First-principles data

According to PET-OMat-S (machine-learned potential), CrTi3P4 in P2/m (remark: not the ground state) has an incompressibility of 112 GPa.

According to PBEsol, In$_2$NiIr$_2$Ti$_3$Mg in Amm2 has a ΔH$_f$ of -0.45 eV atom⁻¹.

According to AM05, RuO2 in P42/mnm (-0.5% biaxial strain in the (110) plane) has a V/N of 10.2 Å³/atom. In experiments on unstrained RuO2 (P42/mnm), the volume is 10.46 Å³/atom (diffraction).

At the HSE06 level, AgPdK$_5$O$_2$ in P4/mmm (-1% uniaxial strain parallel to [001]) shows a calculated direct band gap of 1.052 eV, a strain-induced change in total energy of 0.603 meV per atom and a σ$_{uniaxial}$ (tensile > 0) of -0.601 GPa.

According to PET-OMat-S (machine-learned potential), Al$_9$NiRu$_2$Mo$_4$ in P4mm (remark: without LO-TO splitting) has a highest Γ-point phonon frequency of 416 cm^-1.

At the rev-vdW-DF2 level, PbSe in P63mc shows a crystallographic density D$_x$ of 7.433 g/cc, a ⟨d$_{NN}$⟩ of 2.830 Å, a length of lattice vector a of 4.157 Å, a c of 17.09 Å and an average Pb-site bond length (3 nearest neighbors) of 2.830 Å. In experiments on PbSe (NaCl type, Fm-3m), the density is 8.274 g/cm³ (300 K).

According to MS-PBEl, CuGdF$_6$ in R-3m (remark: doubtful) has a m$_e$* of 1.13 m0.

According to GW (G0W0 from PBEsol), ordered NaBr$_{0.5}$I$_{0.5}$ in Imma has a calculated energy gap of 5.67 eV.

According to r2SCAN, MoTi$_2$Ge$_6$ in C222 (ε$_{biax}$ = +1% in the (001) plane) has a D(E) averaged from about 0.2 eV below to about 0.2 eV above E$_F$ of 0.311 states/eV per atom, a strain-induced change in total energy of 2.970 meV per atom and an average of the two in-plane principal stresses (tension taken as positive) of 2.966 GPa.

According to HISS, MnAu3In in P21/m has a calculated energy gap of 0.00 eV.

According to LC-ωPBE, C$_2$H$_6$Te$_2$ in P2$_1$2$_1$2$_1$ has a calculated energy gap of 8.16 eV.

According to r²SCAN+rVV10, C$_{24}$F$_{16}$N$_2$ in P2$_1$/c has a ΔH$_f$ of -0.71 eV atom⁻¹.

According to HSE06, PbSr$_2$Ba$_3$O$_6$ in C2 has a ΔH$_f$ of -2.39 eV atom⁻¹.

At the HSE06 level, SrAu2In2 in P4/nmm shows a calculated energy gap of 0.00 eV.

At the LAK level, In$_5$IrYb in P4/mmm shows a D(E) averaged from about 0.2 eV below to about 0.2 eV above E$_F$ of 0.351 states/eV per atom.

At the HSE06 level, Co6Pd2Sn3Sb in Pmm2 shows a D(E) averaged from about 0.4 eV below to about 0.4 eV above E$_F$ of 0.265 states/eV per atom, a spin polarization P close to the Fermi level of -9.25 % and a largest local magnetic moment (spin contribution) of 1.904 μB.

At the BLYP level, AlB2-type titanium diboride (+1.2% uniaxial strain parallel to [11-20]) shows a V/N of 8.9 Å³/atom. When unstrained TiB2 (P6/mmm) is measured, the volume is 8.55 Å³/atom (diffraction).

According to PBEsol, BN (boron nitride) in F-43m has a static k value of 6.9. Experiment gives it a static permittivity of 7.1 (cubic, 300 K, IR reflectivity).

According to PET-OMat-S (machine-learned potential), Ag$_3$Pt$_4$Ir in P3m1 (ε$_{biax}$ = +0.5% in the (0001) plane) has a strain-induced change in total energy of 0.798 meV per atom and an average of the two in-plane principal stresses (tension taken as positive) of 1.565 GPa.

According to r2SCAN, Al$_3$Ir$_7$ in C2/m (ε$_{biax}$ = -1% in the (010) plane) has a longest Ir–X distance (X = first-shell neighbor) of 3.033 Å and a strain perpendicular to the (010) plane of 0.937 %.

At the HSE06 level, OsNi6Cu in P4/mmm (remark: doubtful: a missing or small moment may come from starting with too little spin, or none) shows a ΔH$_f$ of 0.26 eV atom⁻¹.

According to PET-OMat-S (machine-learned potential), ordered Sr$_{0.2}$Ca$_{0.8}$Ag in P4/mmm has an incompressibility of 35 GPa.

According to MS-PBEl, Zr$_7$HfC$_4$P in R3m has a ΔH$_f$ of -0.85 eV atom⁻¹.

According to PBEsol, TiCo6Si5 in Cmmm (at 6 GPa) has a magnetic moment per atom of 0.00 Bohr magnetons per atom.